{"compound": "cadmium chloride", "space_group": "R3̄m", "system": "under biaxial strain of +3% in the (0001) plane", "method": "revPBE+D3(BJ)", "calculated energy band gap [eV]": 3.22, "lab value": "unstrained CdCl2 (R-3m): band gap 6.4 eV (single crystal, near-normal-incidence reflectance)"}
{"compound": "In2PAs", "space_group": "P-4m2", "system": "+1.6% biaxial strain in the (110) plane, other dimensions held", "method": "LDA", "strain energy [meV atom⁻¹]": 5.415, "average in-plane stress (σxx + σyy)/2 (tensile > 0) [GPa]": 2.053}
{"compound": "Co₂OSeI₂", "space_group": "P4mm", "method": "LDA", "density of states within about 0.2 eV of the Fermi energy [states/eV per atom]": 0.944, "degree of spin polarisation around EF [%]": -48.96, "highest spin moment of any atom [μB]": 1.033}
{"compound": "manganese telluride", "space_group": "Cmcm", "method": "r2SCAN", "total magnetic moment per atom [μB per atom]": 0.00}
{"compound": "SrHF", "space_group": "F-43m", "system": "+1.5% biaxial strain in the (001) plane, other dimensions held", "method": "PBEsol", "lowest zone-center optical phonon frequency (negative if imaginary) [cm^-1]": 206.2, "mean clamped-ion dielectric constant": 2.805}
{"compound": "zinc-blende InP", "space_group": "F-43m", "system": "+1% biaxial strain in the (001) plane, other dimensions held", "method": "GW (G₀W₀@PBE)", "calculated energy band gap [eV]": 0.87, "lab value": "unstrained InP (zinc blende, F-43m): band gap 1.34 eV (300 K)"}
{"compound": "α-hafnium", "method": "AM05", "average volume per atom [Å^3/atom]": 21.6, "lab value": "volume 22.38 Å³/atom (diffraction)"}
{"compound": "TiSn₃S₆Se₂", "space_group": "Cm", "method": "PET-MAD-S 1.6+D3(BJ) (machine-learned potential)", "formation enthalpy [eV atom⁻¹]": -0.78}
{"compound": "orthorhombic MgSiN2", "space_group": "Pna21", "system": "+6.75% shear strain between [010] and [001]", "method": "LDA", "hole effective mass mh* harmonically averaged over directions [m_e]": 1.361, "strain energy [meV atom⁻¹]": 18.57, "τ [GPa]": 8.417}
{"compound": "W₂TiVO₈", "space_group": "Pmmm", "system": "under biaxial strain of -3% in the (001) plane", "method": "SCAN", "remark": "doubtful", "density of states within about 0.4 eV of the Fermi energy [states/eV per atom]": 0.529}
{"compound": "ScAlN₂", "space_group": "R3̄m", "system": "under biaxial strain of -1% in the (0001) plane", "method": "LDA", "average volume per atom [Å^3/atom]": 9.4}
{"compound": "Lu₆ZnPbC₂", "space_group": "P4/mmm", "method": "PET-MAD-S 1.6 (machine-learned potential)", "remark": "without LO-TO splitting", "highest optical phonon frequency at Γ [cm^-1]": 539}
{"compound": "K₂AgSb", "space_group": "Cmcm", "method": "HSE06", "calculated energy band gap [eV]": 1.74}
{"compound": "CsTiCl3", "space_group": "P63/mmc", "system": "-0.5% biaxial strain in the (0001) plane", "method": "vdW-DF-cx", "remark": "doubtful: the k-mesh, or the interpolation on it, may be too coarse", "total magnetic moment per atom [μB per atom]": 0.23}
{"compound": "YGaAl6O12", "space_group": "P1", "system": "on the lattice of YInAl6O12", "method": "HSE03", "calculated energy band gap [eV]": 4.90}
{"compound": "NiCu₂Zn", "space_group": "P4/mmm", "system": "under biaxial strain of +2% in the (001) plane", "method": "PBEsol", "strain along the (001) plane normal [%]": -2.497}
{"compound": "LaYSc2O6", "space_group": "P4/mmm", "method": "PBEsol", "calculated direct band gap [eV]": 2.503}
{"compound": "Au₂GePSb", "space_group": "Amm2", "method": "r2SCAN", "remark": "doubtful: it includes the strain energy of another functional's geometry", "formation enthalpy [eV atom⁻¹]": 0.21}
{"compound": "CuNbO₃", "space_group": "R3̄c", "system": "pressure: 6 GPa", "method": "LDA", "average volume per atom [Å^3/atom]": 10.4, "lab value": "CuNbO3 (C2/m) at ambient pressure: volume 13.54 Å³/atom (diffraction)"}
{"compound": "NiClI", "system": "freestanding sheet, both in-plane lattice constants changed by +1.2%", "method": "PBE", "remark": "doubtful", "highest spin moment of any atom [μB]": 1.345}
{"compound": "ZrGe3O8", "space_group": "C222", "system": "-1% biaxial strain in the (100) plane", "method": "PBEsol", "remark": "doubtful", "hole effective mass mh* harmonically averaged over directions [m_e]": 2.496}
{"compound": "TaVN₂", "space_group": "Pmm2", "system": "-1% axial strain in the [100] direction", "method": "PBE", "average volume per atom [Å^3/atom]": 9.8}
{"compound": "HfTiVN3", "space_group": "P3m1", "system": "+1.6% biaxial strain in the (10-10) plane, other dimensions held", "method": "AM05", "calculated energy band gap [eV]": 0.00}
{"compound": "matlockite-type BaFI", "system": "-2.25% axial strain in the [110] direction", "method": "PBE", "lowest zone-center optical phonon frequency (negative if imaginary) [cm^-1]": 51.31, "mean clamped-ion dielectric constant": 3.503, "direction-averaged n(0)": 1.872}
{"compound": "TiW", "space_group": "R-3m", "method": "PBEsol", "formation enthalpy [eV atom⁻¹]": 0.27}
{"compound": "LuAu₂B₂C", "space_group": "I4/mmm", "system": "using the LuNi₂B₂C cell parameters", "method": "PBEsol", "calculated energy band gap [eV]": 0.00}
{"compound": "LaHO₂", "space_group": "P2₁/m", "system": "under biaxial strain of -4.5% in the (001) plane", "method": "PET-MAD-S 1.6 (machine-learned potential)", "strain energy [meV atom⁻¹]": 23.86, "average in-plane stress (σxx + σyy)/2 (tensile > 0) [GPa]": -6.685}
{"compound": "TaP", "space_group": "P-6m2", "system": "on the lattice of MoP", "method": "PBEsol", "density of states within about 0.2 eV of the Fermi energy [states/eV per atom]": 0.159}
{"compound": "ScInN2", "space_group": "R-3m", "system": "+1% biaxial strain in the (0001) plane", "method": "r2SCAN", "strain energy [meV atom⁻¹]": 3.378, "average in-plane stress (σxx + σyy)/2 (tensile > 0) [GPa]": 4.431}
{"compound": "GeSnO₃", "space_group": "Amm2", "system": "pressure: 2.5 GPa", "method": "PBE", "average volume per atom [Å^3/atom]": 13.5}
{"compound": "orthorhombic tin selenide", "space_group": "Pnma", "method": "r2SCAN+rVV10", "average volume per atom [Å^3/atom]": 27.2, "lab value": "SnSe (Fm-3m): volume 27.27 Å³/atom (diffraction)"}
{"compound": "MgZnGa₄O₈", "space_group": "F4̄3m", "method": "HSE06@PBE", "calculated direct band gap [eV]": 4.733, "lab value": "Zn0.5Mg0.5Ga2O4 (alloy, spinel, Fd-3m): optical gap 4.75 eV (single crystal, 298 K, direct, from α² extrapolation, optical absorption)"}